* rhombohedral GaAlB$_{3}$N$_{5}$ in R3m, external pressure of 10 GPa: HSE06 hybrid DFT (remark: without LO-TO splitting) top zone-centre optical mode 1292 cm-1
* hexagonal ZrNi$_{2}$Hg$_{3}$ in P6/mmm: GGA-PBEsol (remark: without LO-TO splitting) top zone-centre optical mode 268 cm-1
* trigonal HfZr$_{4}$Se$_{10}$ in P$\bar{3}$m1, +3% uniaxial strain parallel to [11$\bar{2}$0]: rVV10 (remark: without LO-TO splitting) top zone-centre optical mode 241 cm-1
* MgNi2AuN in P4/mmm: PET-OMat-S (machine-learned potential) (remark: without LO-TO splitting) top zone-centre optical mode 608 cm-1
* antifluorite dimagnesium carbide: PBEsol+SOC (remark: without LO-TO splitting) top zone-centre optical mode 406 cm-1
* rhombohedral Zn$_{2}$Sn$_{2}$S$_{3}$Se in R3m: GGA-PBEsol (remark: without LO-TO splitting) top zone-centre optical mode 323 cm-1
* cubic TaRu$_{2}$In in Fm$\bar{3}$m: HSE06 hybrid DFT (remark: without LO-TO splitting) top zone-centre optical mode 241 cm-1
* CdZnSc4O8 in F-43m: GGA-PBEsol (remark: without LO-TO splitting) top zone-centre optical mode 647 cm-1
* tetragonal RbInTe$_{2}$ in I4/mcm: r2SCAN meta-GGA (remark: without LO-TO splitting) top zone-centre optical mode 185 cm-1
* hexagonal Sn$_{2}$PbSi in P$\bar{6}$m2, uniaxial ε_[0001] = -3%, ε$_{⊥}$ = 0: HSE06 hybrid DFT (remark: without LO-TO splitting) top zone-centre optical mode 437 cm-1
* tetragonal Sr$_{2}$CuInO$_{3}$S in P4/nmm, biaxial ε$_{∥}$ = -0.8%, (001) plane: r2SCAN meta-GGA (remark: without LO-TO splitting) top zone-centre optical mode 678 cm-1
* LaLu3O4F4 in Imm2: GGA-PBEsol (remark: without LO-TO splitting) top zone-centre optical mode 560 cm-1
* hexagonal TiAlGe in P$\bar{6}$2m: PET-OMat-S (machine-learned potential) (remark: without LO-TO splitting) top zone-centre optical mode 331 cm-1
* rhombohedral PbB$_{2}$HfSe$_{6}$ in R$\bar{3}$: HSE06 hybrid DFT (remark: without LO-TO splitting) top zone-centre optical mode 731 cm-1
* tetragonal LaRu$_{2}$SiAs in I4mm, biaxial ε$_{∥}$ = -1%, (001) plane: PET-MAD-S 1.6 (machine-learned potential) (remark: without LO-TO splitting) top zone-centre optical mode 340 cm-1
* tetragonal SrCaTe$_{2}$ in P4/mmm: r2SCAN meta-GGA (remark: without LO-TO splitting) top zone-centre optical mode 144 cm-1
* monoclinic Rh$_{3}$Cu$_{6}$InSn$_{2}$ in C2/m: r2SCAN meta-GGA (remark: without LO-TO splitting) top zone-centre optical mode 233 cm-1
* Ag2CuVTe4 in P-42m: PET-OMAD-S (machine-learned potential) (remark: without LO-TO splitting) top zone-centre optical mode 269 cm-1
* orthorhombic PbSn$_{2}$S$_{2}$Se in Cmc2$_{1}$: r2SCAN meta-GGA (remark: without LO-TO splitting) top zone-centre optical mode 228 cm-1
* triclinic As$_{3}$P in P$\bar{1}$: r2SCAN+D3(BJ) (remark: without LO-TO splitting) top zone-centre optical mode 355 cm-1
* trigonal MgCd$_{3}$Hg$_{2}$S$_{6}$ in P3m1: SevenNet-l3i5+D3(BJ) (machine-learned potential) (remark: without LO-TO splitting) top zone-centre optical mode 344 cm-1
* tetragonal Rb$_{2}$CuF$_{5}$ in P4/mmm: HSE06 hybrid DFT (remark: not the ground state; without LO-TO splitting) top zone-centre optical mode 506 cm-1
* K2NiF4-type strontium orthotitanate, +1.5% (110) biaxial strain, out-of-plane dimension fixed: PET-OMAD-S (machine-learned potential) (remark: without LO-TO splitting) top zone-centre optical mode 518 cm-1 [experimental value: unstrained Sr2TiO4 (I4/mmm): highest zone-centre phonon 578 cm⁻¹ (powder, Raman)]
* InGa2Al2P5 in Cm: PET-OMat-S (machine-learned potential) (remark: without LO-TO splitting) top zone-centre optical mode 426 cm-1
* bct silicon in I4/mmm: r2SCAN meta-GGA (remark: without LO-TO splitting) top zone-centre optical mode 541 cm-1 [experimental value: Si (diamond cubic, Fd-3m): highest zone-centre phonon 520.4 cm⁻¹ (Raman spectroscopy)]
* trigonal Rh$_{2}$Ga$_{2}$Ge in P$\bar{3}$m1, in the Co$_{2}$Ga$_{2}$Ge lattice: SevenNet-0 (machine-learned potential) (remark: without LO-TO splitting) top zone-centre optical mode 334 cm-1
* tetragonal CuGa$_{3}$P$_{2}$Te$_{2}$ in P$\bar{4}$m2: GGA-PBEsol (remark: without LO-TO splitting) top zone-centre optical mode 340 cm-1
* tetragonal CsK$_{4}$CuO$_{2}$Se in P4/mmm, -0.75% uniaxial strain parallel to [001]: GGA-PBEsol (remark: without LO-TO splitting) top zone-centre optical mode 637 cm-1
* tetragonal Nb$_{7}$Pt in P4/mmm: GFN1-xTB (tight binding) (remark: without LO-TO splitting) top zone-centre optical mode 179 cm-1
* tetragonal Ag$_{2}$BiGaS$_{4}$ in I$\bar{4}$: GGA-PBEsol (remark: without LO-TO splitting) top zone-centre optical mode 322 cm-1
* bcc sulfur hexafluoride, external pressure of 2 GPa: DFT-LDA (remark: without LO-TO splitting) top zone-centre optical mode 887 cm-1
* rhombohedral Ta$_{2}$MoN$_{3}$ in R32, uniaxial ε_[0001] = +2%, ε$_{⊥}$ = 0: GGA-PBEsol (remark: without LO-TO splitting) top zone-centre optical mode 558 cm-1